Compound; Symmetry; Case; Theory; Result; measured
FeCo2Si; P4/mmm, tetragonal; -; r2SCAN; formation energy -0.4 eV atom⁻¹; FeCo2Si (Fm-3m): formation enthalpy = -154 kJ/mol, or -0.398 eV/atom (powder, 298 K, high-temperature direct synthesis calorimetry)
Na4ZnP2; R-3m, rhombohedral; on the lattice of Na4ZnAs2; HSE12; theoretical electronic band gap 1.6 eV; -